Computed values

When Mo2CaO4 (I4_1/amd) is calculated with GGA-PBEsol, the average volume per atom is 11.3 Å^3/atom. When HgCd4Te5 (R3m) is calculated with r²SCAN, the average volume per atom is 35.3 Å^3/atom. When PtNi4 (I4/m) (-4.5% uniaxial strain along [110]) is calculated with GGA-PBEsol, the average volume per atom is 11.3 Å^3/atom. We ran GGA-PBEsol on scheelite LuNbO4 (I41/a) and found that its average volume per atom is 11.7 Å^3/atom. In experiments on AlScO3 (Pnma), the volume is 9.30 Å³/atom (diffraction). We ran MACE-MPA-0 (machine-learned potential) on AlScO3 (R-3c) and found that its average volume per atom is 9.6 Å^3/atom. We ran GGA-PBEsol on IrPTe (P2_13) and found that its average volume per atom is 18.2 Å^3/atom. As measured, unstrained NaF (Fm-3m) has a volume of 12.49 Å³/atom (341 K, diffraction). We ran GGA-PBEsol on villiaumite (NaF) (+1.5% isotropic strain within the (111) plane) and found that its average volume per atom is 12.6 Å^3/atom. We ran r²SCAN on AgSn (P21/m) and found that its average volume per atom is 22.0 Å^3/atom. When InNaRb2Cl6 (Fm-3m) is calculated with r²SCAN, the average volume per atom is 28.3 Å^3/atom. When C6N6O3 (P6_3/m) (external pressure of 4 GPa) is calculated with MACE-MPA-0+D3(BJ) (machine-learned potential), the average volume per atom is 11.6 Å^3/atom. We ran r2SCAN+D4 on AuPS2 (Cm) (ε_[001] = +1.6%, uniaxial) and found that its average volume per atom is 21.9 Å^3/atom. We ran r2SCAN+D3(BJ)-ATM on LaPdCu2 (R3m) and found that its average volume per atom is 19.1 Å^3/atom.